Within AMSET (on HSE06's bands), PbSn3Se4 (space group Pm) is found to have a μn (photodiode) of 204.5 cm2/V·s and a μp in the photodiode of 36.5 cm2/V·s.
Within r²SCAN, AgZn3 (space group P-6m2) (wavelength: 633, thickness: 10) is found to have a CIELAB yellow-blue coordinate b* of 1, a C* (CIE L*C*h) of 1, an α_sol (flat surface) of 22 %, a light transmittance τv of a layer of thickness 10 nm under daylight illumination of 15 %, a hyperbolic bandwidth of 0.00 eV and a reflectance difference between polarizations at 633 nm of 5 points.
Experimentally, MgGeO3 (R-3) has a density of 4.97 g/cm³ (ilmenite). Experimentally, MgGeO3 (Pbca) has an optical gap of 5.68 eV (polycrystal, 295 K, diffuse reflectance). ilmenite-type MgGeO3 (space group R-3) was studied in HSE06+D3, where its calculated min. direct gap equals 6.38 eV, its calculated energy gap including spin-orbit interaction equals 6.25 eV, its mass density equals 5.09 g/cc and its formation energy ΔEcp relative to the most competing phases equals -3 meV/atom.
AgGa2AsSe2 (space group I-4m2) (temperature: 300) was studied in r²SCAN, where its four-phonon scattering fraction for heat-carrying modes at 300 K from the Boltzmann transport equation with r2SCAN equals 26.1 % and its phonon mean free path at which the normalized cumulative κL reaches 0.5 (BTE with r2SCAN, T = 300 K) equals 12.4 nm.
Within r²SCAN, Ca5MnO6 (space group C2/m) is found to have a bulk elastic modulus of 123 GPa.
Within r²SCAN, Hf6CoGa2 (space group P-62m) is found to have a ΔEf of -0.4 eV per atom.
AlS (space group R3m) was studied in HSE, where its calculated band-gap energy equals 2.4 eV.
The (312) surface plane of Mo7Tc (space group P4/mmm) was studied in r²SCAN, where its work function φ equals 4.1 eV.
Ca2ZnO3 (space group P-3m1) was studied in HSE, where its calculated min. direct gap equals 4.92 eV.
Ti2Ni-type Mg2Pd was studied in r2SCAN+rVV10, from the Fermi surface, where its ⟨ωp⟩ equals 4.32 eV.
Within r²SCAN, the (111) surface plane of Zr4Ni3Rh (space group Pmm2) (no spin) is found to have a surface formation energy of 1.8 J m⁻².
The (2-1-13) surface plane of Hf2Te3 (space group R-3) was studied in r²SCAN, where its surface formation energy equals 0.6 J m⁻².
Within r²SCAN, NiPtO2 (space group R-3m) is found to have a modulus of rigidity (G) of 83 GPa and a Young's modulus of elasticity of 222 GPa.
Within strained cells' stresses (r2SCAN+rVV10), CuMgAuSiTe4 (space group I-4) is found to have a longitudinal modulus used as AMSET input of 79 GPa.
The (110) surface of Tl3TaSe4 (space group I-43m) was studied in r²SCAN, where its ionization potential equals 5.5 eV.
The (041) surface of La2Ni2Ag (space group Cmmm) (no spin) was studied in r²SCAN, where its work function φ equals 2.7 eV.
As measured, Ti6Si2B (P-62m) has a volume of 14.86 Å³/atom (diffraction). Within r²SCAN, Ti6Si2B (space group P-62m) is found to have a volume of 15 Å³ per atom.
Within r²SCAN, Sr6SnO8 (space group Fm-3m) is found to have a calculated min. direct gap of 3.02 eV.
Pd6CuTe (space group C2/m) was studied in r²SCAN, where its bulk elastic modulus equals 160 GPa.
Within r2SCAN, for the best-conducting or the mean polarisation, Sc5MgIn3 (space group P63/mcm) (remark: above a zero of ε1 at 0.71 eV that is too damped to count) is found to have a lowest plasmon energy for the most conductive or the average polarisation of 12.96 eV.
The (101) surface plane of Li2ZnSnSe4 (space group I-4) was studied in r2SCAN+rVV10 (remark: may be polar), where its surface formation energy equals 0.6 J m⁻².
Within r²SCAN, Y2MnSi2 (space group C2/m) is found to have a mass density of 4.75 g/cc, a formation energy ΔEcp relative to the most competing phases of -9 meV/atom, an E_coh of 4.94 eV per atom and a density of states at the Fermi level of 0.14 per eV per atom.
MgZnSnO4 (space group Imma) was studied in HSE, where its HSE06 BTE lattice thermal conductivity κL in the best-conducting direction at 300 K equals 23.07 W m⁻¹ K⁻¹.
Within r²SCAN, VCo2Ni (space group R-3m) is found to have a volume of 11 Å³ per atom.